Computed values

anatase IrO₂ (I4₁/amd) | linear response in PBEsol | electron-phonon coupling constant λ 0.37
B₄Rh₅Sr₂ (Fmmm) | r²SCAN | volume per atom 14.3 Å³/atom [observed: volume 14.64 Å³/atom (diffraction)]
LiZnCoF6 (P42nm) | r2SCAN+U | theoretical density 4.19 g/cc | decomposition energy (negative if stable) 1 meV per atom
HfS₂ (Pnma) | r2SCAN+rVV10 | ε(0) 25.8 [observed: HfS2 (CdI2 type, P-3m1): static permittivity 23.1 (in the basal plane, 298 K, infrared reflectance)]